Simulation summary

| Formula | Symmetry | System | observed | Theory | Remark | Result |
|---|---|---|---|---|---|---|
| MnCo<sub>2</sub>Bi | Immm | - | - | DFT-r2SCAN | - | average DOS within approximately ±0.4 eV of the Fermi level 0.360 states/eV per atom; spin polarization near the Fermi level 33.67 %; highest phonon frequency at q = 0 for the cell used in the calculation 221.9 cm^-1; max. atomic spin moment m<sub>s</sub> 3.737 μ_B |
| Pt3Si | C2/m | - | - | DFT (LDA) | - | average DOS within approximately ±0.4 eV of the Fermi level 0.328 states/eV per atom |
| Zr<sub>6</sub>InGa<sub>2</sub>N<sub>3</sub> | C2/m | - | - | HSEsol | - | average DOS within approximately ±0.4 eV of the Fermi level 0.314 states/eV per atom |
| Fe<sub>3</sub>N<sub>2</sub> | I4/mmm | +1.5% strain along [100], no Poisson relaxation | - | BEEF-vdW | not the ground state | average DOS within approximately ±0.4 eV of the Fermi level 1.103 states/eV per atom; max. atomic spin moment m<sub>s</sub> 2.556 μ_B; elastic strain energy 1.569 meV per atom; longitudinal stress in uniaxial tension (+) or compression (−) 3.533 GPa |
| Ca<sub>2</sub>Ru<sub>4</sub>Ge<sub>2</sub>AsP | Amm2 | - | - | DFT-HSE06 | - | average DOS within approximately ±0.4 eV of the Fermi level 0.331 states/eV per atom; isotropic shear modulus μ (Hill approximation) 75.42 GPa; polycrystalline Young's modulus (Hill) 186.8 GPa; highest phonon frequency at q = 0 for the cell used in the calculation 391.4 cm^-1; energy of mixing ΔE<sub>mix</sub> (reference states: CaRu<sub>2</sub>GeAs and CaRu<sub>2</sub>GeP, both in space group I4mm) -0.501 meV per atom; VRH Poisson's ratio 0.239 |
| PdNiP | P-62m | - | - | rVV10 | - | average DOS within approximately ±0.4 eV of the Fermi level 0.586 states/eV per atom |
| In<sub>6</sub>As<sub>2</sub>PSb<sub>3</sub> | C2/m | - | - | HISS | - | average DOS within approximately ±0.4 eV of the Fermi level 0.372 states/eV per atom; energy of mixing ΔE<sub>mix</sub> (reference states: In<sub>2</sub>AsSb and In<sub>2</sub>PSb, both in space group R-3m) 0.719 meV per atom |
| Hf<sub>2</sub>ZrSe<sub>5</sub>Te | Cm | - | - | vdW-DF-cx | - | average DOS within approximately ±0.4 eV of the Fermi level 0.168 states/eV per atom |
| NbSnPt<sub>2</sub>Se<sub>8</sub> | P2/m | - | - | DFT-HSE06 | - | average DOS within approximately ±0.4 eV of the Fermi level 0.216 states/eV per atom |
| Hf3ZrTi2N6 | P4/mmm | - | - | DFT (LDA) | - | average DOS within approximately ±0.4 eV of the Fermi level 0.383 states/eV per atom |
| Co<sub>8</sub>Si<sub>3</sub>Ge | Pm-3m | - | - | DFT-PBEsol | - | average DOS within approximately ±0.4 eV of the Fermi level 1.481 states/eV per atom; highest phonon frequency at q = 0 for the cell used in the calculation 432.9 cm^-1; energy of mixing ΔE<sub>mix</sub> (reference states: Co<sub>2</sub>Si and Co<sub>2</sub>Ge, both in space group Fm-3m) 0.815 meV per atom |
| La<sub>6</sub>Ge<sub>2</sub>Se<sub>3</sub>S | C2 | - | - | DFT (LDA) | - | average DOS within approximately ±0.4 eV of the Fermi level 0.399 states/eV per atom |
| TiSb2Rh9 | P-3m1 | - | - | rev-vdW-DF2 | - | average DOS within approximately ±0.4 eV of the Fermi level 0.753 states/eV per atom |
| Au<sub>5</sub>InF<sub>8</sub> | I-4 | lattice parameters set to Ag<sub>5</sub>InF<sub>8</sub> values | - | mTASK | - | average DOS within approximately ±0.4 eV of the Fermi level 0.377 states/eV per atom |
| tetragonal GeP | I4mm | - | - | DFT (LDA) | - | average DOS within approximately ±0.4 eV of the Fermi level 0.215 states/eV per atom |
| YRh<sub>2</sub>GaBC | Fmm2 | - | - | DFT-PBEsol | - | average DOS within approximately ±0.4 eV of the Fermi level 0.414 states/eV per atom; highest phonon frequency at q = 0 for the cell used in the calculation 1081 cm^-1 |
| ZrAg<sub>5</sub> | P4/mmm | - | - | DFT-HSE06 | - | average DOS within approximately ±0.4 eV of the Fermi level 0.459 states/eV per atom |
| Al<sub>4</sub>HfZrN<sub>4</sub> | P2/m | - | - | rVV10 | - | average DOS within approximately ±0.4 eV of the Fermi level 0.289 states/eV per atom; isotropic shear modulus μ (Hill approximation) 105.0 GPa; polycrystalline Young's modulus (Hill) 258.9 GPa; energy of mixing ΔE<sub>mix</sub> (reference states: Al<sub>2</sub>ZrN<sub>2</sub> and Al<sub>2</sub>HfN<sub>2</sub>, both in space group R-3m) 0.469 meV per atom; VRH Poisson's ratio 0.234; aggregate compressional wave velocity V<sub>P</sub> 7.054 km/s |
| HfCuGa | P-6m2 | lattice parameters set to HfAuGa values | - | r2SCAN+SOC | doubtful: it relaxed to a cell whose proportions differ from the given one's by over 8% | average DOS within approximately ±0.4 eV of the Fermi level 0.362 states/eV per atom |
| In<sub>2</sub>ScTi<sub>5</sub>Ag<sub>4</sub> | I4/mmm | - | - | DFT-PBEsol | - | average DOS within approximately ±0.4 eV of the Fermi level 1.132 states/eV per atom; spin polarization near the Fermi level 6.62 %; isotropic shear modulus μ (Hill approximation) 45.48 GPa; polycrystalline Young's modulus (Hill) 120.2 GPa; highest phonon frequency at q = 0 for the cell used in the calculation 250.0 cm^-1; max. atomic spin moment m<sub>s</sub> 0.895 μ_B |
| Mg<sub>2</sub>Y<sub>2</sub>LuIn | P-3m1 | - | - | WC | - | average DOS within approximately ±0.4 eV of the Fermi level 0.802 states/eV per atom; highest phonon frequency at q = 0 for the cell used in the calculation 243.6 cm^-1 |
| SrMnGe | P4/nmm | - | ordered moment 3.29 μB (powder, for Mn, neutron diffraction) | DFT-PBEsol | - | average DOS within approximately ±0.4 eV of the Fermi level 0.718 states/eV per atom; spin polarization near the Fermi level -26.71 %; highest phonon frequency at q = 0 for the cell used in the calculation 281.8 cm^-1; max. atomic spin moment m<sub>s</sub> 2.258 μ_B |
| Al<sub>6</sub>SbAsTe<sub>4</sub> | C2/m | - | - | HISS | - | average DOS within approximately ±0.4 eV of the Fermi level 0.234 states/eV per atom; energy of mixing ΔE<sub>mix</sub> (reference states: Al<sub>3</sub>SbTe<sub>2</sub> and Al<sub>3</sub>AsTe<sub>2</sub>, both in space group Immm) 2.252 meV per atom |
| Zr<sub>2</sub>As<sub>2</sub>TeSe | Imm2 | - | - | MS-B86bl | - | average DOS within approximately ±0.4 eV of the Fermi level 0.179 states/eV per atom |